Calculated properties

O8 Sn1 Ti3 (P2, monoclinic) by r2SCAN+rVV10 → volume 11 A^3/atom
Nb1 O4 Pu1 (C2/c, monoclinic) by r2SCAN → volume 13 A^3/atom
lithium scandate (I41/amd, tetragonal) by r2SCAN → volume 10 A^3/atom
Hf5 N6 Na1 (C2/m, monoclinic) by r2SCAN → volume 12 A^3/atom
In1 N1 Ti4 (P63/mmc, hexagonal) by r2SCAN → volume 16 A^3/atom
calcium magnesium metasilicate diopside by r2SCAN → volume 11 A^3/atom [measured: volume = 10.98 Å³/atom (diffraction)]
Cd16 Hg15 Ir1 O16 Se16 (P1, triclinic) by r2SCAN → volume 21 A^3/atom
lithium zirconium nitride (P-3m1, trigonal) by r2SCAN → volume 10 A^3/atom
CsAgTe2 (C2/m) by r2SCAN → volume 38 A^3/atom
ordered Cd0.5Zn0.5Te0.5Se0.5 (R3m, rhombohedral) by r2SCAN+rVV10 → volume 28 A^3/atom
Al3 C4 Hf2 (P63/mmc, hexagonal) by r2SCAN → volume 12 A^3/atom
Ge4 Hf1 Sc1 (Amm2, orthorhombic) by r2SCAN → volume 18 A^3/atom
In1 O4 W1 (P-1, triclinic) by r2SCAN+rVV10 → volume 12 A^3/atom
In3 Se4 (R-3m, rhombohedral) by r2SCAN+rVV10 → volume 25 A^3/atom
Ga1 Na1 Te2 (I4/mcm, tetragonal) by r2SCAN+rVV10 → volume 28 A^3/atom
Ga1 Gd3 (Pm-3m, cubic) by r2SCAN → volume 27 A^3/atom
Bi2 Ca1 Mg2 (P-3m1, trigonal) by HSE06 → volume 30 A^3/atom [measured: volume = 29.57 Å³/atom (173 K, diffraction)]
Nb1 S1 Se1 (P-3m1, trigonal) by r2SCAN+D4 → volume 21 A^3/atom
Sc5Ge3 (P63/mcm) by PBEsol → volume 20 A^3/atom
Al1 Pd1 Sr2 (R3m, rhombohedral) by optB86b-vdW → volume 33 A^3/atom
Bi25 O38 (P1, triclinic) by r2SCAN+rVV10 → volume 17 A^3/atom
Al5 Cu1 O8 (F-43m, cubic) by r2SCAN+rVV10 → volume 9 A^3/atom
zinc blende magnesium sulfide by r2SCAN+rVV10 → volume 23 A^3/atom [measured: MgS (Fm-3m): volume = 17.61 Å³/atom (diffraction)]
Fe1 Ge2 Rh4 (R-3m, rhombohedral) by r2SCAN → volume 14 A^3/atom